Simulation summary

We ran PBEsol on CoFeNiPd [Pmmm, no. 47] (at 3 GPa) and found that its a-axis length is 3.564 angstrom, its b is 3.643 angstrom, its cell parameter along the c axis is 3.557 angstrom, its calculated density is 10.06 g/cc, its ⟨dNN⟩ is 2.513 angstrom and its Pd-site bond length averaged over the 12 nearest neighbours is 2.537 angstrom.
As measured, C4H5N3O5 (P-1) has a = 6.302, b = 6.923, c = 8.233 Å (single crystal, 170 K, single-crystal X-ray diffraction, on the paper's own axes). We ran r²SCAN+D3(BJ) on C4H5N3O5 [P-1, no. 2] ((001)-plane biaxial strain: -1.2%) and found that its a-axis length is 6.099 angstrom, its b is 6.759 angstrom, its cell parameter along the c axis is 8.266 angstrom, its calculated density is 1.844 g/cc, its ⟨dNN⟩ is 1.137 angstrom and its d_min(N–first shell) is 1.031 angstrom.
We ran HSE06 on Ag2MgMn2O6 [R-3, no. 148] and found that its a-axis length is 5.012 angstrom, its cell parameter along the c axis is 17.53 angstrom, its calculated density is 5.825 g/cc and its ⟨dNN⟩ is 2.025 angstrom.
When Al4Co5Ru [P4/mmm, no. 123] (at 5 GPa) is calculated with PBEsol, the a-axis length is 2.750 angstrom, the cell parameter along the c axis is 14.70 angstrom, the calculated density is 7.523 g/cc, the ⟨dNN⟩ is 2.426 angstrom and the Ru-site bond length averaged over the 8 nearest neighbours is 2.525 angstrom.
We ran r²SCAN on GaNi2Ti [P4/mmm, no. 123] ((001)-plane biaxial strain: -0.8%) and found that its a-axis length is 2.998 angstrom, its cell parameter along the c axis is 5.628 angstrom, its calculated density is 7.716 g/cc, its ⟨dNN⟩ is 2.537 angstrom, its d_min(Ni–first shell) is 2.531 angstrom and its distance from Ni to its farthest first-shell neighbor is 2.998 angstrom.
We ran r²SCAN on NbS8Ta5 [Pm, no. 6] (at 3 GPa) and found that its a-axis length is 9.507 angstrom, its b is 3.341 angstrom, its cell parameter along the c axis is 9.513 angstrom, its calculated density is 7.950 g/cc, its ⟨dNN⟩ is 2.464 angstrom and its d_min(Ta–first shell) is 2.444 angstrom.
We ran HSE06+D3 on C2H6N4Se2 [P2_1/c, no. 14] (at 4.5 GPa) and found that its a-axis length is 6.367 angstrom, its b is 4.128 angstrom, its cell parameter along the c axis is 11.65 angstrom, its calculated density is 3.014 g/cc, its ⟨dNN⟩ is 1.182 angstrom and its d_min(H–first shell) is 1.020 angstrom.
In experiments on CdP2 (Pna21), a = 9.9, b = 5.408, c = 5.171 Å (diffraction, on the paper's own axes). In experiments on unstrained CdP2 (α, Pna21), the density is 4.19 g/cm³ (single crystal, directly measured density). When α-cadmium diphosphide ((100)-plane biaxial strain: -1%) is calculated with HSE06, the a-axis length is 10.02 angstrom, the b is 5.384 angstrom, the cell parameter along the c axis is 5.148 angstrom, the calculated density is 4.169 g/cc, the ⟨dNN⟩ is 2.292 angstrom and the d_min(Cd–first shell) is 2.557 angstrom.
We ran PBEsol on Rh2Ni3 [Immm] and found that its a-axis length is 2.601 angstrom, its b is 3.510 angstrom, its cell parameter along the c axis is 12.81 angstrom, its calculated density is 10.84 g/cc, its ⟨dNN⟩ is 2.519 angstrom and its d_min(Ni–first shell) is 2.508 angstrom.
As measured, CrN (fcc, Fm-3m) has a density of 6.14 g/cm³. When chromium nitride [I4/mmm, no. 139] is calculated with r²SCAN, the a-axis length is 2.947 angstrom, the cell parameter along the c axis is 4.144 angstrom, the calculated density is 6.091 g/cc, the ⟨dNN⟩ is 2.072 angstrom, the d_min(N–first shell) is 2.072 angstrom and the distance from N to its farthest first-shell neighbor is 2.084 angstrom.
When Cd2SnPbAs2Sb2 [P1] is calculated with r²SCAN, the a-axis length is 6.395 angstrom, the b is 6.401 angstrom, the cell parameter along the c axis is 7.737 angstrom, the calculated density is 6.051 g/cc and the ⟨dNN⟩ is 2.705 angstrom.
We ran r²SCAN on Ba2PbSi2O7 [I4/mmm] (at 10 GPa) and found that its a-axis length is 3.740 angstrom, its cell parameter along the c axis is 19.92 angstrom, its calculated density is 7.747 g/cc, its ⟨dNN⟩ is 2.012 angstrom and its Si-site bond length averaged over the 6 nearest neighbours is 1.836 angstrom.
Measurements on unstrained Ni3N (P6322) find a = 4.622, c = 4.306 Å. Measurements on unstrained Ni3N (hexagonal, P6322) find a density of 7.66 g/cm³. We ran r²SCAN on nickel nitride [P6_322, no. 182] (uniaxially strained by +0.5% along [1-100]) and found that its a-axis length is 4.587 angstrom, its cell parameter along the c axis is 4.234 angstrom, its calculated density is 8.209 g/cc, its ⟨dNN⟩ is 1.864 angstrom, its d_min(Ni–first shell) is 1.863 angstrom and its distance from Ni to its farthest first-shell neighbor is 1.867 angstrom.
When F5In2OW [I4mm, no. 107] is calculated with r²SCAN, the a-axis length is 5.964 angstrom, the cell parameter along the c axis is 9.357 angstrom, the calculated density is 5.233 g/cc, the ⟨dNN⟩ is 2.110 angstrom, the d_min(O–first shell) is 1.739 angstrom and the distance from O to its farthest first-shell neighbor is 1.739 angstrom.
Experimentally, unstrained CuCN (monoclinic) has a density of 2.9 g/cm³. When CuCN [P6mm] (-1.2% biaxial strain in the (11-20) plane) is calculated with r²SCAN, the a-axis length is 3.354 angstrom, the cell parameter along the c axis is 4.726 angstrom, the calculated density is 3.201 g/cc, the ⟨dNN⟩ is 1.366 angstrom, the d_min(N–first shell) is 1.160 angstrom and the distance from N to its farthest first-shell neighbor is 1.160 angstrom.
When CSi7 [P-4m2, no. 115] is calculated with r²SCAN, the a-axis length is 3.649 angstrom, the cell parameter along the c axis is 10.43 angstrom, the calculated density is 2.495 g/cc, the ⟨dNN⟩ is 2.217 angstrom, the d_min(C–first shell) is 2.076 angstrom and the distance from C to its farthest first-shell neighbor is 2.076 angstrom.
In experiments on MnB (Pnma), a = 5.539, b = 2.962, c = 4.127 Å (single crystal, 295 K, single-crystal X-ray diffraction, on the paper's own axes) and the density is 6.2 g/cm³ (288 K). We ran PBEsol on FeB-type manganese monoboride [Pnma, no. 62] (up-up-down-down spin configuration) and found that its a-axis length is 5.522 angstrom, its b is 2.866 angstrom, its cell parameter along the c axis is 4.043 angstrom, its calculated density is 6.826 g/cc and its ⟨dNN⟩ is 1.940 angstrom.
We ran r²SCAN on Al3NiPtRh [P4mm, no. 99] (uniaxially strained by -2.4% along [110]) and found that its a-axis length is 2.895 angstrom, its cell parameter along the c axis is 9.352 angstrom, its calculated density is 9.276 g/cc, its ⟨dNN⟩ is 2.524 angstrom, its d_min(Pt–first shell) is 2.640 angstrom and its distance from Pt to its farthest first-shell neighbor is 3.226 angstrom.
We ran HSE06+D3 on C4H4Cl2 [P-1] (at 3 GPa) and found that its a-axis length is 3.798 angstrom, its b is 5.192 angstrom, its cell parameter along the c axis is 11.55 angstrom, its calculated density is 1.809 g/cc, its ⟨dNN⟩ is 1.205 angstrom and its d_min(H–first shell) is 1.078 angstrom.
We ran r²SCAN on Cu2O4Y [I4_1/a, no. 88] ((001)-plane biaxial strain: +3%) and found that its a-axis length is 5.807 angstrom, its cell parameter along the c axis is 9.404 angstrom, its calculated density is 5.864 g/cc, its ⟨dNN⟩ is 1.967 angstrom, its d_min(Cu–first shell) is 1.898 angstrom and its distance from Cu to its farthest first-shell neighbor is 1.900 angstrom.
In experiments on TiSe2 (hexagonal, P-3m1) at ambient pressure, the density is 5.26 g/cm³. When TiSe2 [R-3m] (at 2 GPa) is calculated with r²SCAN+D3(BJ), the a-axis length is 3.498 angstrom, the cell parameter along the c axis is 19.22 angstrom, the calculated density is 5.035 g/cc, the ⟨dNN⟩ is 2.531 angstrom, the d_min(Se–first shell) is 2.531 angstrom and the distance from Se to its farthest first-shell neighbor is 2.531 angstrom.
When IrTa2 [I4/mmm, no. 139] (uniaxially strained by +1% along [001]) is calculated with r²SCAN, the a-axis length is 2.878 angstrom, the cell parameter along the c axis is 12.23 angstrom, the calculated density is 18.17 g/cc, the ⟨dNN⟩ is 2.792 angstrom, the d_min(Ir–first shell) is 2.792 angstrom and the distance from Ir to its farthest first-shell neighbor is 2.878 angstrom.
When Mn2SiV [P4/mmm, no. 123] is calculated with PBEsol, the a-axis length is 3.917 angstrom, the cell parameter along the c axis is 2.870 angstrom, the calculated density is 7.124 g/cc and the ⟨dNN⟩ is 2.428 angstrom.
When Ba2OP2Sc2 [I4/mmm, no. 139] is calculated with r²SCAN, the a-axis length is 4.241 angstrom, the cell parameter along the c axis is 21.65 angstrom, the calculated density is 3.774 g/cc and the ⟨dNN⟩ is 2.624 angstrom.